beta-lead fluoride was studied in vdW-DF2, where its mean atomic volume equals 18.7 Å³ per atom. In the lab, it shows a volume of 17.38 Å³/atom (diffraction). CePt$_{2}$ in Fd$\bar{3}$m was studied in r2SCAN+rVV10, where its mean atomic volume equals 19.2 Å³ per atom. rutile osmium dioxide was studied in r2SCAN0, where its mean atomic volume equals 10.6 Å³ per atom. Experimentally, it has a volume of 10.75 Å³/atom (diffraction). argyrodite Ag$_{8}$GeS$_{6}$ was studied in revPBE+D3, where its mean atomic volume equals 18.9 Å³ per atom. Measurements on it find a volume of 19.99 Å³/atom (diffraction). Within r2SCAN, GdPt2 in Fd-3m is found to have a mean atomic volume of 18.8 Å³ per atom. Experimentally, it has a volume of 18.54 Å³/atom (diffraction). Na2Ga2GeS6 in Fdd2 was studied in OFR2, where its mean atomic volume equals 23.1 Å³ per atom. When it is measured, the volume is 23.31 Å³/atom (293 K, diffraction). cobalt triantimonide skutterudite was studied in HSEsol, where its mean atomic volume equals 22.2 Å³ per atom. Measurements on it find a volume of 23.05 Å³/atom (diffraction). Pb$_{5}$S$_{2}$I$_{6}$ in C2/m was studied in RPBE (remark: it relaxed far from the starting structure), where its mean atomic volume equals 47.6 Å³ per atom. Experiment gives it a volume of 35.26 Å³/atom (diffraction). Within LAK, cesium bismuth telluride in C2/m is found to have a mean atomic volume of 41.3 Å³ per atom. Experiment gives it a volume of 36.49 Å³/atom (293 K, diffraction). Within r2SCAN0, rutile TiO2 in P42/mnm is found to have a mean atomic volume of 10.2 Å³ per atom. Experiment gives it a volume of 10.41 Å³/atom (diffraction). Within AM05, half-Heusler HfPdSn in F$\bar{4}$3m is found to have a mean atomic volume of 20.6 Å³ per atom. In experiments on it, the volume is 20.83 Å³/atom (diffraction). FeGa3 in P42/mnm was studied in B3LYP, where its mean atomic volume equals 16.2 Å³ per atom. Experiment gives it a volume of 16.12 Å³/atom (diffraction). potassium triborate in P2$_{1}$/c was studied in PBE+D3, where its mean atomic volume equals 12.2 Å³ per atom. La$_{4}$FeSb$_{2}$Se$_{10}$ in Pbcm was studied in HSE06, where its mean atomic volume equals 25.5 Å³ per atom. Experiment gives it a volume of 25.19 Å³/atom (293 K, diffraction). CsYTe$_{3}$O$_{8}$ in R$\bar{3}$ was studied in rVV10, where its mean atomic volume equals 17.9 Å³ per atom. Experiment gives it a volume of 17.48 Å³/atom (298 K, diffraction). Cd12Ge17B8O58 in P-4 was studied in optB86b-vdW, where its mean atomic volume equals 11.2 Å³ per atom. In experiments on it, the volume is 11.02 Å³/atom (293 K, diffraction). rock-salt potassium iodide was studied in r2SCAN-L, where its mean atomic volume equals 43.6 Å³ per atom. In the lab, it shows a volume of 43.78 Å³/atom (diffraction). Within PBEsol, Ba(N3)2 in P21/m is found to have a mean atomic volume of 15.8 Å³ per atom. Within LDA, Y$_{5}$Sn$_{3}$ in P6$_{3}$/mcm is found to have a mean atomic volume of 26.8 Å³ per atom. Experiment gives it a volume of 28.03 Å³/atom (diffraction). chromium tetraphosphide in C2/c was studied in PBE+D3, where its mean atomic volume equals 14.4 Å³ per atom. Within revTPSS, defect chalcopyrite ZnGa2S4 in I-4 is found to have a mean atomic volume of 21.0 Å³ per atom. Within SCAN, barium zinc fluoride in Cmc2$_{1}$ is found to have a mean atomic volume of 14.6 Å³ per atom. Experimentally, BaZnF4 (Cmc21) has a volume of 14.83 Å³/atom (150 K, diffraction). Within PBE, Li$_{2}$In$_{2}$SiSe$_{6}$ in Cc is found to have a mean atomic volume of 26.6 Å³ per atom. As measured, it has a volume of 25.07 Å³/atom (296 K, diffraction). Within rev-vdW-DF2, orthorhombic platinum monogermanide is found to have a mean atomic volume of 16.6 Å³ per atom. As measured, it has a volume of 16.14 Å³/atom (diffraction). β-K3AlF6 in I4/m was studied in revPBE+D3, where its mean atomic volume equals 16.0 Å³ per atom. rock-salt hafnium nitride was studied in MS2, where its mean atomic volume equals 11.4 Å³ per atom. In experiments on it, the volume is 11.53 Å³/atom (diffraction). Within vdW-DF-cx, Na$_{2}$In$_{2}$SiS$_{6}$ in Cc is found to have a mean atomic volume of 24.8 Å³ per atom. Experimentally, it has a volume of 24.43 Å³/atom (293 K, diffraction). Within r2SCAN+D4, Nd$_{4}$InSbS$_{9}$ in P4$_{3}$2$_{1}$2 is found to have a mean atomic volume of 24.0 Å³ per atom. Experiment gives it a volume of 23.53 Å³/atom (293 K, diffraction). alpha-yttrium trialuminide was studied in PBE0, where its mean atomic volume equals 19.6 Å³ per atom. Heusler Ni2TiGa in Fm-3m was studied in OFR2, where its mean atomic volume equals 12.3 Å³ per atom. In experiments on it, the volume is 12.71 Å³/atom (diffraction). Ba$_{2}$BiInSe$_{5}$ in Cmc2$_{1}$ was studied in vdW-DF2, where its mean atomic volume equals 34.0 Å³ per atom. In experiments on it, the volume is 30.29 Å³/atom (293 K, diffraction). platinum diselenide in P$\bar{3}$m1 was studied in HSE06 (remark: it relaxed far from the starting structure), where its mean atomic volume equals 25.9 Å³ per atom. Experimentally, it has a volume of 20.18 Å³/atom (diffraction).